Calculated properties

HISS+SOC gives the ordered PbSe0.5Te0.5(100) surface (I4_1/amd, tetragonal) (film thickness 15.7 Å) a calculated direct band gap of 0.334 eV. In the lab, bulk PbSe0.5Te0.5 (alloy, Fm-3m) shows a band gap of 0.3 eV (300 K, optical gap). HSE06+D3(BJ) gives WReSe4 (Pmmn, orthorhombic) a calculated electronic band gap of 0.00 eV. PBEsol gives the (11-20) surface of Cs2AgAuTe2 (P-6m2) (9.5 Å film) an E_vac − E_CBM of 2.58 eV. HISS predicts that the (100) surface of UAsS (P4/nmm) (9.5 Å film) has a calculated electronic band gap of 0.00 eV. In experiments on bulk UAsS (P4/nmm), the band gap is 0 eV (a metal, no gap).